Calculated properties

FeIrBr6 (P-31c) was studied in r2SCAN+U+rVV10 (remark: without scattering by spins), where its r2SCAN+U phonon thermal conductivity in the a direction at room temperature from Boltzmann transport theory equals 3.63 W/m-K, its b-axis lattice thermal conductivity κ_l at room temperature from Boltzmann transport theory at the r²SCAN+U level equals 3.63 W/m-K, its κ_L along c at room temperature (r2SCAN+U, phonon BTE) equals 0.78 W/m-K, its directionally averaged isotopically pure lattice thermal conductivity κ_lat at room temperature from the Boltzmann transport equation with r²SCAN+U equals 2.69 W/m-K and its phonon thermal conductivity at room temperature in the direction of best heat conduction, from r2SCAN+U with van der Waals interactions equals 3.6 W/m-K.
Li2Co3O6 (Cc) was studied in r2SCAN+U+rVV10 (remark: without scattering by spins), where its r2SCAN+U phonon thermal conductivity in the a direction at room temperature from Boltzmann transport theory equals 18.11 W/m-K, its b-axis lattice thermal conductivity κ_l at room temperature from Boltzmann transport theory at the r²SCAN+U level equals 18.38 W/m-K, its κ_L along c at room temperature (r2SCAN+U, phonon BTE) equals 4.43 W/m-K, its directionally averaged isotopically pure lattice thermal conductivity κ_lat at room temperature from the Boltzmann transport equation with r²SCAN+U equals 13.34 W/m-K and its lattice thermal conductivity along the most conductive direction at room temperature (BTE, r2SCAN+U) equals 18.38 W/m-K.
Cr2SnTeO8 (Cmmm) was studied in r2SCAN+U (remark: without scattering by spins), where its r2SCAN+U phonon thermal conductivity in the a direction at room temperature from Boltzmann transport theory equals 33.48 W/m-K, its b-axis lattice thermal conductivity κ_l at room temperature from Boltzmann transport theory at the r²SCAN+U level equals 25.68 W/m-K, its κ_L along c at room temperature (r2SCAN+U, phonon BTE) equals 47.47 W/m-K, its lattice thermal conductivity along the most conductive direction at room temperature (BTE, r2SCAN+U) equals 47.47 W/m-K and its directionally averaged isotopically pure lattice thermal conductivity κ_lat at room temperature from the Boltzmann transport equation with r²SCAN+U equals 36.97 W/m-K.
Within r2SCAN+U, Mg3VO4 (P2/c) (remark: without scattering by spins) is found to have a r2SCAN+U phonon thermal conductivity in the a direction at room temperature from Boltzmann transport theory of 25.06 W/m-K, a b-axis lattice thermal conductivity κ_l at room temperature from Boltzmann transport theory at the r²SCAN+U level of 19.62 W/m-K, a κ_L along c at room temperature (r2SCAN+U, phonon BTE) of 25.80 W/m-K, a lattice thermal conductivity along the most conductive direction at room temperature (BTE, r2SCAN+U) of 26.32 W/m-K and a directionally averaged isotopically pure lattice thermal conductivity κ_lat at room temperature from the Boltzmann transport equation with r²SCAN+U of 24.25 W/m-K.
KNiAsO4 (R-3) was studied in r2SCAN+U (remark: without scattering by spins), where its r2SCAN+U phonon thermal conductivity in the a direction at room temperature from Boltzmann transport theory equals 6.17 W/m-K, its b-axis lattice thermal conductivity κ_l at room temperature from Boltzmann transport theory at the r²SCAN+U level equals 6.17 W/m-K, its κ_L along c at room temperature (r2SCAN+U, phonon BTE) equals 2.77 W/m-K, its lattice thermal conductivity along the most conductive direction at room temperature (BTE, r2SCAN+U) equals 6.17 W/m-K and its directionally averaged isotopically pure lattice thermal conductivity κ_lat at room temperature from the Boltzmann transport equation with r²SCAN+U equals 5.06 W/m-K.
CaCo2Mn2O8 (Imm2) was studied in r2SCAN+U (remark: without scattering by spins), where its r2SCAN+U phonon thermal conductivity in the a direction at room temperature from Boltzmann transport theory equals 9.83 W/m-K, its b-axis lattice thermal conductivity κ_l at room temperature from Boltzmann transport theory at the r²SCAN+U level equals 12.55 W/m-K, its κ_L along c at room temperature (r2SCAN+U, phonon BTE) equals 10.15 W/m-K, its lattice thermal conductivity along the most conductive direction at room temperature (BTE, r2SCAN+U) equals 12.55 W/m-K and its directionally averaged isotopically pure lattice thermal conductivity κ_lat at room temperature from the Boltzmann transport equation with r²SCAN+U equals 10.88 W/m-K.
Within r2SCAN+U, Li4Cr5Ti3O16 (Cm) (remark: without scattering by spins) is found to have a r2SCAN+U phonon thermal conductivity in the a direction at room temperature from Boltzmann transport theory of 4.45 W/m-K, a b-axis lattice thermal conductivity κ_l at room temperature from Boltzmann transport theory at the r²SCAN+U level of 4.90 W/m-K, a κ_L along c at room temperature (r2SCAN+U, phonon BTE) of 5.08 W/m-K, a lattice thermal conductivity along the most conductive direction at room temperature (BTE, r2SCAN+U) of 5.09 W/m-K and a directionally averaged isotopically pure lattice thermal conductivity κ_lat at room temperature from the Boltzmann transport equation with r²SCAN+U of 4.83 W/m-K.
Within r2SCAN+U, NiGeF6 (R-3) (remark: without scattering by spins) is found to have a r2SCAN+U phonon thermal conductivity in the a direction at room temperature from Boltzmann transport theory of 7.99 W/m-K, a b-axis lattice thermal conductivity κ_l at room temperature from Boltzmann transport theory at the r²SCAN+U level of 7.99 W/m-K, a κ_L along c at room temperature (r2SCAN+U, phonon BTE) of 10.90 W/m-K, a lattice thermal conductivity along the most conductive direction at room temperature (BTE, r2SCAN+U) of 10.90 W/m-K and a directionally averaged isotopically pure lattice thermal conductivity κ_lat at room temperature from the Boltzmann transport equation with r²SCAN+U of 9.02 W/m-K.
Co2As2O5 (P-1) was studied in r2SCAN+U (remark: without scattering by spins), where its r2SCAN+U phonon thermal conductivity in the a direction at room temperature from Boltzmann transport theory equals 2.88 W/m-K, its b-axis lattice thermal conductivity κ_l at room temperature from Boltzmann transport theory at the r²SCAN+U level equals 1.51 W/m-K, its κ_L along c at room temperature (r2SCAN+U, phonon BTE) equals 1.62 W/m-K, its lattice thermal conductivity along the most conductive direction at room temperature (BTE, r2SCAN+U) equals 2.88 W/m-K and its directionally averaged isotopically pure lattice thermal conductivity κ_lat at room temperature from the Boltzmann transport equation with r²SCAN+U equals 2.11 W/m-K.
Experiment gives SrWO4 (I41/a) a thermal conductivity of 3.133 W/(m K) (in the basal plane, 303.15 K, laser flash diffusivity with DSC specific heat) and a thermal conductivity of 2.948 W/(m K) (along c, 303.15 K, laser flash diffusivity with DSC specific heat). Within r2SCAN+U, scheelite-type strontium tungstate is found to have a r2SCAN+U phonon thermal conductivity in the a direction at room temperature from Boltzmann transport theory of 3.14 W/m-K, a b-axis lattice thermal conductivity κ_l at room temperature from Boltzmann transport theory at the r²SCAN+U level of 3.14 W/m-K, a κ_L along c at room temperature (r2SCAN+U, phonon BTE) of 3.00 W/m-K, a lattice thermal conductivity along the most conductive direction at room temperature (BTE, r2SCAN+U) of 3.14 W/m-K, a MFP above which phonons contribute half of κ_L at room temperature from the Boltzmann transport equation with r²SCAN+U of 18.9 nm and a directionally averaged isotopically pure lattice thermal conductivity κ_lat at room temperature from the Boltzmann transport equation with r²SCAN+U of 3.11 W/m-K.
In the lab, Mg2SiO4 (Pnma) shows a thermal conductivity of 0.034 W/(cm K) (ceramic, 298 K, sintered, bulk density 2.8 g/cm3) and a thermal conductivity of 3.3 W/(m K) (forsterite, ceramic). forsterite (magnesium orthosilicate) (Pnma) was studied in r2SCAN+U, where its r2SCAN+U phonon thermal conductivity in the a direction at room temperature from Boltzmann transport theory equals 6.55 W/m-K, its b-axis lattice thermal conductivity κ_l at room temperature from Boltzmann transport theory at the r²SCAN+U level equals 12.07 W/m-K, its κ_L along c at room temperature (r2SCAN+U, phonon BTE) equals 13.97 W/m-K, its lattice thermal conductivity along the most conductive direction at room temperature (BTE, r2SCAN+U) equals 13.97 W/m-K, its MFP above which phonons contribute half of κ_L at room temperature from the Boltzmann transport equation with r²SCAN+U equals 29.8 nm and its directionally averaged isotopically pure lattice thermal conductivity κ_lat at room temperature from the Boltzmann transport equation with r²SCAN+U equals 11.07 W/m-K.
MgV2(AsO4)2F2 (P1) was studied in r2SCAN+U (remark: without scattering by spins), where its r2SCAN+U phonon thermal conductivity in the a direction at room temperature from Boltzmann transport theory equals 2.25 W/m-K, its b-axis lattice thermal conductivity κ_l at room temperature from Boltzmann transport theory at the r²SCAN+U level equals 1.90 W/m-K, its κ_L along c at room temperature (r2SCAN+U, phonon BTE) equals 2.12 W/m-K, its lattice thermal conductivity along the most conductive direction at room temperature (BTE, r2SCAN+U) equals 2.25 W/m-K and its directionally averaged isotopically pure lattice thermal conductivity κ_lat at room temperature from the Boltzmann transport equation with r²SCAN+U equals 2.03 W/m-K.
Within r2SCAN+U, Sm2NiPtO6 (P2_1/c) (remark: without scattering by spins) is found to have a r2SCAN+U phonon thermal conductivity in the a direction at room temperature from Boltzmann transport theory of 5.47 W/m-K, a b-axis lattice thermal conductivity κ_l at room temperature from Boltzmann transport theory at the r²SCAN+U level of 6.39 W/m-K, a κ_L along c at room temperature (r2SCAN+U, phonon BTE) of 5.59 W/m-K, a lattice thermal conductivity along the most conductive direction at room temperature (BTE, r2SCAN+U) of 6.39 W/m-K and a directionally averaged isotopically pure lattice thermal conductivity κ_lat at room temperature from the Boltzmann transport equation with r²SCAN+U of 5.97 W/m-K.
Within r2SCAN+U, spinel nickel germanate (remark: without scattering by spins) is found to have a r2SCAN+U phonon thermal conductivity in the a direction at room temperature from Boltzmann transport theory of 36.94 W/m-K, a b-axis lattice thermal conductivity κ_l at room temperature from Boltzmann transport theory at the r²SCAN+U level of 36.94 W/m-K, a κ_L along c at room temperature (r2SCAN+U, phonon BTE) of 36.94 W/m-K, a lattice thermal conductivity along the most conductive direction at room temperature (BTE, r2SCAN+U) of 36.94 W/m-K and a directionally averaged isotopically pure lattice thermal conductivity κ_lat at room temperature from the Boltzmann transport equation with r²SCAN+U of 38.19 W/m-K.
Within r2SCAN+U, CuZn2V2O8 (P-1) (remark: without scattering by spins) is found to have a r2SCAN+U phonon thermal conductivity in the a direction at room temperature from Boltzmann transport theory of 6.97 W/m-K, a b-axis lattice thermal conductivity κ_l at room temperature from Boltzmann transport theory at the r²SCAN+U level of 5.96 W/m-K, a κ_L along c at room temperature (r2SCAN+U, phonon BTE) of 4.57 W/m-K, a lattice thermal conductivity along the most conductive direction at room temperature (BTE, r2SCAN+U) of 7.49 W/m-K and a directionally averaged isotopically pure lattice thermal conductivity κ_lat at room temperature from the Boltzmann transport equation with r²SCAN+U of 5.82 W/m-K.
Within r2SCAN+U, MgCo2Mn2O8 (Imm2) (remark: without scattering by spins) is found to have a r2SCAN+U phonon thermal conductivity in the a direction at room temperature from Boltzmann transport theory of 42.18 W/m-K, a b-axis lattice thermal conductivity κ_l at room temperature from Boltzmann transport theory at the r²SCAN+U level of 48.38 W/m-K, a κ_L along c at room temperature (r2SCAN+U, phonon BTE) of 41.68 W/m-K, a lattice thermal conductivity along the most conductive direction at room temperature (BTE, r2SCAN+U) of 48.38 W/m-K and a directionally averaged isotopically pure lattice thermal conductivity κ_lat at room temperature from the Boltzmann transport equation with r²SCAN+U of 44.33 W/m-K.
ZnCr2O4 (zinc chromite) (Fd-3m) was studied in r2SCAN+U (remark: without scattering by spins), where its r2SCAN+U phonon thermal conductivity in the a direction at room temperature from Boltzmann transport theory equals 46.45 W/m-K, its b-axis lattice thermal conductivity κ_l at room temperature from Boltzmann transport theory at the r²SCAN+U level equals 46.45 W/m-K, its κ_L along c at room temperature (r2SCAN+U, phonon BTE) equals 46.45 W/m-K, its lattice thermal conductivity along the most conductive direction at room temperature (BTE, r2SCAN+U) equals 46.45 W/m-K and its directionally averaged isotopically pure lattice thermal conductivity κ_lat at room temperature from the Boltzmann transport equation with r²SCAN+U equals 48.03 W/m-K.
Within r2SCAN+U, BaNi2(AsO4)2 (R-3) (remark: without scattering by spins) is found to have a r2SCAN+U phonon thermal conductivity in the a direction at room temperature from Boltzmann transport theory of 4.65 W/m-K, a b-axis lattice thermal conductivity κ_l at room temperature from Boltzmann transport theory at the r²SCAN+U level of 4.65 W/m-K, a κ_L along c at room temperature (r2SCAN+U, phonon BTE) of 1.85 W/m-K, a lattice thermal conductivity along the most conductive direction at room temperature (BTE, r2SCAN+U) of 4.65 W/m-K and a directionally averaged isotopically pure lattice thermal conductivity κ_lat at room temperature from the Boltzmann transport equation with r²SCAN+U of 3.74 W/m-K.
Experiment gives FeCr2O4 (chromite, Fd-3m) a thermal conductivity of 2.52 W/(m K) (polycrystal, 298 K) and a thermal conductivity of 2.4 W/(m K) (298 K, average of literature measurements, mostly 20-35 C). Within r2SCAN+U, FeCr2O4 (I41/amd) (remark: without scattering by spins) is found to have a r2SCAN+U phonon thermal conductivity in the a direction at room temperature from Boltzmann transport theory of 19.39 W/m-K, a b-axis lattice thermal conductivity κ_l at room temperature from Boltzmann transport theory at the r²SCAN+U level of 19.39 W/m-K, a κ_L along c at room temperature (r2SCAN+U, phonon BTE) of 18.72 W/m-K, a lattice thermal conductivity along the most conductive direction at room temperature (BTE, r2SCAN+U) of 19.39 W/m-K and a directionally averaged isotopically pure lattice thermal conductivity κ_lat at room temperature from the Boltzmann transport equation with r²SCAN+U of 19.30 W/m-K.
ScMoO2 (C2/c) was studied in r2SCAN+U (remark: without scattering by spins), where its r2SCAN+U phonon thermal conductivity in the a direction at room temperature from Boltzmann transport theory equals 27.44 W/m-K, its b-axis lattice thermal conductivity κ_l at room temperature from Boltzmann transport theory at the r²SCAN+U level equals 20.27 W/m-K, its κ_L along c at room temperature (r2SCAN+U, phonon BTE) equals 21.42 W/m-K, its lattice thermal conductivity along the most conductive direction at room temperature (BTE, r2SCAN+U) equals 27.89 W/m-K and its directionally averaged isotopically pure lattice thermal conductivity κ_lat at room temperature from the Boltzmann transport equation with r²SCAN+U equals 24.63 W/m-K.
tephroite (manganese orthosilicate) was studied in r2SCAN+U (remark: without scattering by spins), where its r2SCAN+U phonon thermal conductivity in the a direction at room temperature from Boltzmann transport theory equals 2.36 W/m-K, its b-axis lattice thermal conductivity κ_l at room temperature from Boltzmann transport theory at the r²SCAN+U level equals 4.40 W/m-K, its κ_L along c at room temperature (r2SCAN+U, phonon BTE) equals 4.80 W/m-K, its lattice thermal conductivity along the most conductive direction at room temperature (BTE, r2SCAN+U) equals 4.80 W/m-K and its directionally averaged isotopically pure lattice thermal conductivity κ_lat at room temperature from the Boltzmann transport equation with r²SCAN+U equals 3.88 W/m-K.
Within r2SCAN+U, CaVO2 (R-3m) (remark: without scattering by spins) is found to have a r2SCAN+U phonon thermal conductivity in the a direction at room temperature from Boltzmann transport theory of 33.07 W/m-K, a b-axis lattice thermal conductivity κ_l at room temperature from Boltzmann transport theory at the r²SCAN+U level of 33.07 W/m-K, a κ_L along c at room temperature (r2SCAN+U, phonon BTE) of 26.99 W/m-K, a lattice thermal conductivity along the most conductive direction at room temperature (BTE, r2SCAN+U) of 33.07 W/m-K and a directionally averaged isotopically pure lattice thermal conductivity κ_lat at room temperature from the Boltzmann transport equation with r²SCAN+U of 31.82 W/m-K.
Within r2SCAN+U, Pt4V2O9 (C2/c) (remark: without scattering by spins) is found to have a r2SCAN+U phonon thermal conductivity in the a direction at room temperature from Boltzmann transport theory of 5.80 W/m-K, a b-axis lattice thermal conductivity κ_l at room temperature from Boltzmann transport theory at the r²SCAN+U level of 4.39 W/m-K, a κ_L along c at room temperature (r2SCAN+U, phonon BTE) of 7.09 W/m-K, a lattice thermal conductivity along the most conductive direction at room temperature (BTE, r2SCAN+U) of 7.27 W/m-K and a directionally averaged isotopically pure lattice thermal conductivity κ_lat at room temperature from the Boltzmann transport equation with r²SCAN+U of 5.70 W/m-K.
Ba3Cu2O5 (Immm) was studied in r2SCAN+U (remark: without scattering by spins), where its r2SCAN+U phonon thermal conductivity in the a direction at room temperature from Boltzmann transport theory equals 4.49 W/m-K, its b-axis lattice thermal conductivity κ_l at room temperature from Boltzmann transport theory at the r²SCAN+U level equals 5.53 W/m-K, its κ_L along c at room temperature (r2SCAN+U, phonon BTE) equals 4.45 W/m-K, its lattice thermal conductivity along the most conductive direction at room temperature (BTE, r2SCAN+U) equals 5.53 W/m-K and its directionally averaged isotopically pure lattice thermal conductivity κ_lat at room temperature from the Boltzmann transport equation with r²SCAN+U equals 4.84 W/m-K.